Crystal & Space group & System & Method & Remark & Result & experimental value \\
\hline
rhombohedral LaSc$_{3}$O$_{6}$ & R-3, no. 148 & - & DFT-PBEsol & without LO-TO splitting & highest Γ-point phonon frequency 618 cm^-1 & - \\
tetragonal Zr$_{2}$ZnAl & I4/mmm, no. 139 & - & HSE12s & - & near-Fermi-level density of states (DOS, window half-width ≈ 0.2 eV) 0.644 states/eV per atom; mean carrier speed at the Fermi energy 4.140 10⁵ m/s & - \\
Sr2SnO4 & P21/m & at 4 GPa & rigid-ion Morse (force field) & - & volume per atom 16.9 Å3/atom & - \\
tetragonal CaPdGa$_{6}$ & P4/mmm, no. 123 & - & r2SCAN+rVV10+SOC & - & volume per atom 18.5 Å3/atom & - \\
rhombohedral AgTaO$_{3}$ & R-3c, no. 167 & - & DFT-PBEsol & - & volume per atom 12.0 Å3/atom & AgTaO3 (R3c): volume = 12.10 Å³/atom (diffraction) \\
monoclinic HfZrSnS$_{6}$ & Cm, no. 8 & (001)-plane biaxial strain: +2%, cell clamped out of plane & CAM-B3LYP & - & calculated bandgap 4.36 eV & - \\
cubic ordered Sr$_{0.75}$Ca$_{0.25}$O & Pm-3m, no. 221 & -0.5% [001] uniaxial strain & DFT-PBEsol & - & lowest zone-centre optic mode frequency (negative when imaginary) 62.08 cm^-1 & - \\
trigonal CoNiW$_{2}$P$_{4}$ & P-3m1, no. 164 & - & r2SCAN+rVV10 & - & volume per atom 13.1 Å3/atom & - \\
trigonal NbZr$_{2}$SiC$_{4}$ & P3m1, no. 156 & - & MACE-MPA-0 (machine-learned potential) & - & lowest zone-centre optic mode frequency (negative when imaginary) 62.32 cm^-1 & - \\
SrCaTiPtO6 & I-4 & - & SCAN+rVV10 & doubtful & hole eff. mass (directional harmonic avg.) 1.906 mₑ & - \\
Sc2Al3N5 & Imm2 & - & DFT-r2SCAN & - & formation energy per atom -1.63 eV per atom & - \\
tetragonal VGe$_{2}$ & I4/mmm, no. 139 & +5.4% [001]/[110] shear strain & AM05 & - & near-Fermi-level density of states (DOS, window half-width ≈ 0.2 eV) 0.430 states/eV per atom; mean carrier speed at the Fermi energy 4.732 10⁵ m/s; strain-induced change in total energy 20.75 meV/atom; shear stress 8.625 GPa & - \\
orthorhombic Hg$_{2}$ZnSeTe$_{2}$ & Imm2, no. 44 & under 3 GPa pressure & OFR2 & - & calculated bandgap 0.00 eV & - \\
monoclinic CaSnF$_{6}$ & C2/m, no. 12 & - & DFT-HSE06 & - & calculated lowest direct band-gap energy E$_{dir}$ 8.098 eV & - \\
AcKSe2 & R-3m & -2% biaxial strain in the (0001) plane & DFT-HSE06 & - & calculated lowest direct band-gap energy E$_{dir}$ 3.458 eV & - \\
tetragonal CaBeF$_{4}$ & I4$_{1}$/a, no. 88 & - & optPBE-vdW & - & volume per atom 11.3 Å3/atom & - \\
CoBiTe & Pmn21 & - & DFT (LDA) & - & near-Fermi-level density of states (DOS, window half-width ≈ 0.2 eV) 0.451 states/eV per atom & - \\
Rb4OBrI & I4mm & - & DD-RSH-CAM & - & calculated lowest direct band-gap energy E$_{dir}$ 3.937 eV & - \\
tetragonal CaPdN & P4$_{2}$/mmc, no. 131 & constrained to the CaNiN lattice & optB86b-vdW & - & near-Fermi-level density of states (DOS, window half-width ≈ 0.2 eV) 0.299 states/eV per atom & - \\
monoclinic BaCa$_{2}$Pb$_{3}$S$_{6}$ & C2/m, no. 12 & - & DFT-PBEsol & - & volume per atom 25.7 Å3/atom & - \\
orthorhombic Ag$_{2}$HgGeSe$_{2}$Te$_{2}$ & Fmm2, no. 42 & +1.5% [100] uniaxial strain & SG4 & - & strain-induced change in total energy 0.570 meV/atom; σ (uniaxial, tension positive) 0.440 GPa & - \\
rhombohedral Mg$_{2}$Be$_{3}$S$_{2}$Se$_{3}$ & R3m, no. 160 & - & DFT-PBEsol & - & hole eff. mass (directional harmonic avg.) 0.622 mₑ & - \\
cubic SrYAl$_{4}$ & F-43m, no. 216 & (110)-plane biaxial strain: +1%, cell clamped out of plane & HSE12s+SOC & - & near-Fermi-level density of states (DOS, window half-width ≈ 0.2 eV) 0.477 states/eV per atom; strain-induced change in total energy 2.169 meV/atom; average in-plane stress (tensile positive) 1.583 GPa & - \\
orthorhombic InAl$_{4}$As$_{3}$Sb$_{2}$ & Imm2, no. 44 & - & WC & - & hole eff. mass (directional harmonic avg.) 0.170 mₑ & - \\